* monoclinic Cd₂MgZnSe₄ (Pm): LDA+SOC calculated energy band gap 0.8 eV
* monoclinic hafnium tetrachloride (HfCl₄) (P2/c): PBE+D3(BJ) calculated energy band gap 3.9 eV
* orthorhombic tridymite (silica) (C222₁), (1 1 0) surface, slab thickness = 4.3 Å: PBEsol calculated energy band gap 5.5 eV; vs experiment: bulk SiO2 (phase not stated): band gap 9.0 eV (300 K)
* (0 0 1)-oriented cubic CoPd surface (Fd-3m), slab thickness = 7.5 Å: PW91 calculated energy band gap 0.0 eV; vs experiment: bulk Pd0.5Co0.5 (alloy): band gap 0 eV (metallic, no gap)
* (10-10)-oriented 4H-silicon carbide surface (P6₃mc), 5.4 Å film with H-terminated surfaces: PBE0@PBE calculated energy band gap 4.9 eV; vs experiment: bulk SiC (4H, P63mc): band gap 3.26 eV (below 5 K)
* cubic Y₂ZnCu (Fm-3m): PW91 calculated energy band gap 0.0 eV
* (0 0 1)-oriented beta-platinum(II) iodide surface, slab thickness = 6.7 Å: LDA calculated energy band gap 0.3 eV
* magnesium oxide (MgO): HSE06 calculated energy band gap 6.4 eV; vs experiment: band gap 7.8 eV (magnesia)
* aluminum nitride (AlN), (10-10) surface, slab thickness = 13.6 Å: HSE06@PBE calculated energy band gap 4.0 eV; vs experiment: bulk AlN (P63mc): band gap 5.9 eV
* CdZn3O4 (P3m1), (11-20) surface, 5.0 Å film: PBE calculated energy band gap 1.3 eV; vs experiment: CdZn3O4 (alloy, P63mc): band gap 2.46 eV (film, near-band-edge luminescence)
* PbTiTe3 (R3m), sheet, 2 layers: LDA calculated energy band gap 0.0 eV
* Hf2TiSnS8 (Pm), sheet, 1 layer: HSE03 calculated energy band gap 1.3 eV